Calculated properties

We ran LDA on La2Ir4GaSi3 (space group #115) and found that its theoretical band gap is 0.00 eV.

When Ba2NbMoO6 (space group #225) (at p = 10 GPa) is calculated with PBEsol (remark: not the ground state), the theoretical band gap is 0.00 eV.

We ran DD-r2SCANH on fcc Ar (space group Fm-3m) (at 4 GPa) and found that its theoretical band gap is 14.18 eV. Experimentally, Ar (fcc, Fm-3m) at ambient pressure has a band gap of 14.2 eV.

We ran HSE06 on rock-salt lead telluride and found that its theoretical band gap is 1.18 eV. As measured, it has a band gap of 0.32 eV (rock salt, 300 K).

When NbWMoCo5 (space group #38) is calculated with optB88-vdW, the theoretical band gap is 0.00 eV.

We ran HSE06 on rock-salt indium monotelluride (uniaxial strain ∥ [111]: -2.4%) and found that its theoretical band gap is 0.00 eV. Experiment gives unstrained InTe (tetragonal TlSe-type, I4/mcm) a band gap of 0.4 eV (77 K, scanning tunnelling spectroscopy).

We ran HSE06 on TiFeAs (space group #189) and found that its theoretical band gap is 0.00 eV.

When HfZr2S3Se3 (space group R3) (-1.5% uniaxial strain along [11-20]) is calculated with rev-vdW-DF2, the theoretical band gap is 0.33 eV.